Computed values

C13H13AgN4O3S (space group P-1)
functional: r2SCAN+rVV10
EFG tensor eigenvalue V_zz for Ag: -20.5 ×10²¹ V/m²
electric field gradient asymmetry η at the silver nucleus: 0.38
EFG tensor eigenvalue V_zz for S: 0.67 ×10²¹ V/m²
electric field gradient asymmetry η at the sulfur nucleus: 0.35
S quadrupolar coupling constant C_Q (absolute value): 1.12 MHz
highest-frequency S NQR line: 0.571 MHz

Y4SiPSe2 (space group P2/m)
functional: r²SCAN
theoretical bandgap energy: 0.00 eV

SrCa2SbO6 (space group R-3)
functional: HSE
theoretical bandgap energy: 0.34 eV

AlCu5Y12 (space group Immm)
functional: r²SCAN
Cu–Cu nearest-neighbor distance: 2.43 Å
NN Y–Cu separation: 2.77 Å
NN Y–Al separation: 3.28 Å

In3Au2Ba8 (space group Cmmm)
functional: r²SCAN
interband ε_2 at 3 eV: 5.4
interband ε_2 at 5 eV: 4.2

Ag5PS4Cl2 (space group Amm2)
functional: HSE
theoretical direct band gap: 2.91 eV
theoretical band gap including spin-orbit coupling: 2.56 eV
measured: band gap 2.71 eV (powder, UV-vis-NIR diffuse reflectance)

Rb2MgH4 (space group Pnma)
functional: r2SCAN shifted to the HSE06 gap
n_a(589 nm): 1.66
index of refraction for b-polarized light (589 nm): 1.65
index of refraction along c at a wavelength of 589 nm: 1.65

ReCs2O2F4 (space group C2/m)
functional: r²SCAN
E_form: -2.53 eV/atom

Au3Mg (space group P6_3/mmc)
functional: r²SCAN
Re(ε) at 633 nm: -17
imaginary part of the dielectric function at 633 nm: 6.4

ZnPdIrHf (space group I-4m2)
functional: r²SCAN
theoretical band gap including spin-orbit coupling: 0.00 eV

1H-AlCaSi
functional: r²SCAN
plasma energy: 4.33 eV
RMS Fermi velocity: 7.07 ×10⁵ m/s
electrical resistivity times electron MFP: 19.0 ×10⁻¹⁶ Ω m²
smallest principal plasma frequency: 3.53 eV
largest principal plasma frequency: 4.68 eV
figure of merit ρλ along the optimal transport axis: 16.5 ×10⁻¹⁶ Ω m²

ZnPt7Si2 (space group I4/mmm)
functional: r²SCAN
DOS at the Fermi level: 0.40 per eV per atom

IrRu (space group Pmma)
functional: r²SCAN
L* value: 86
a* (CIELAB colour): -3
b* (CIELAB color): -4
C* value in CIELAB color space: 5

CaSc2Pd2 (space group P4/mbm)
functional: r²SCAN
average QTAIM atomic volume of Ca: 15.6 Å3
average QTAIM atomic volume of Sc: 12.9 Å3
average QTAIM atomic volume of Pd: 32.2 Å3

IrNi14Cr (space group Amm2)
functional: r²SCAN
avg. Bader charge (Cr): 0.88 e
avg. Bader charge (Ni): -0.01 e
avg. Bader charge (Ir): -0.76 e

TaLa3O7 (space group P-1)
functional: r2SCAN shifted to the HSE06 gap
direct absorption edge (α = 1 μm⁻¹): 5.54 eV
theoretical E_onset − E_g: 0.37 eV
direct absorption edge (α = 10 μm⁻¹): 5.73 eV
absorption coefficient at 589 nm from direct transitions: 0.00 per μm
photovoltaic efficiency limit of a 0.5 μm film from direct optical transitions: 0.0 %

NiPbLi4O6 (space group C2)
functional: r2SCAN+U
number of electrons in occupied 2p states per O atom: 5.0
band center ε_2p − E_VBM of occupied O states: -1.96 eV

CePuPt2As2 (space group P-3m1)
functional: r²SCAN
theoretical bandgap energy: 0.00 eV

V2Rb2Cs2O7 (space group C2/m)
functional: r²SCAN
ΔE(VB1–VB2): 0.01 eV

K2CrO3 (space group C2/c)
functional: HSE
max. abs. magnetic moment per Cr atom (within atomic spheres): 1.59 μB

CoHf3 (space group Imm2)
functional: r²SCAN
avg. Bader charge (Hf): 0.60 e
avg. Bader charge (Co): -1.81 e

rhombohedral BiI3
functional: r2SCAN+rVV10
K_0: 12 GPa
measured: bulk modulus 14 GPa (trigonal layered R-3, synchrotron XRD in diamond anvil cell)

SnMnAc2O6 (space group C2/m)
functional: r2SCAN+U
EFG tensor eigenvalue V_zz for Sn: -1.45 ×10²¹ V/m²
electric field gradient asymmetry η at the tin nucleus: 0.43

SnGa2Ti5 (space group I4/mcm)
functional: r²SCAN
μ_0M: 0.37 T
spin polarization of the density of states at the Fermi level: 4 %

Sn3SeS2 (space group Immm)
functional: r2SCAN+rVV10
L* value: 81
a* (CIELAB colour): 1
b* (CIELAB color): -4
C* value in CIELAB color space: 4

Zn2PdNb (space group P4/mmm)
functional: r²SCAN
number of electrons in occupied 4d states per Nb atom: 4.8
Nb 4d-band center vs. E_F (occupied states): -1.89 eV
number of electrons in occupied 4d states per Pd atom: 9.5
Pd 4d-band center vs. E_F (occupied states): -3.19 eV
number of electrons in occupied 3d states per Zn atom: 9.9
Zn 3d-band center vs. E_F (occupied states): -7.28 eV

La4Ga3 (space group R-3)
functional: r²SCAN
(ρλ)_max (worst transport axis): 30.0 ×10⁻¹⁶ Ω m²

IrRu5Nb6 (space group Cm)
functional: r²SCAN
NN Nb–Ru separation: 2.61 Å
NN Nb–Ir separation: 2.68 Å
Nb–Nb nearest-neighbor distance: 2.76 Å

gamma-InSe
functional: r2SCAN+rVV10
single-crystal elastic constant C11: 71.6 GPa
single-crystal elastic constant C12: 23.8 GPa
single-crystal elastic constant C13: 12.8 GPa
single-crystal elastic constant C33: 32.7 GPa
single-crystal elastic constant C44: 9.8 GPa
single-crystal elastic constant C14: 3.0 GPa
measured: C33 36 GPa

Bi2Cs3P3S12 (space group P2_1/c)
functional: r2SCAN+rVV10
number of electrons in occupied 3p states per S atom: 4.6
band center ε_3p − E_VBM of occupied S states: -2.21 eV

Ga2Zn3Ag6 (space group P-1)
functional: r²SCAN
average QTAIM atomic volume of Ag: 17.9 Å3
average QTAIM atomic volume of Zn: 14.0 Å3
average QTAIM atomic volume of Ga: 15.6 Å3

NiZnAgF6 (space group C2/c)
functional: r2SCAN+U
avg. Bader charge (Ag): 1.30 e
avg. Bader charge (Zn): 1.52 e
avg. Bader charge (Ni): 1.51 e
avg. Bader charge (F): -0.72 e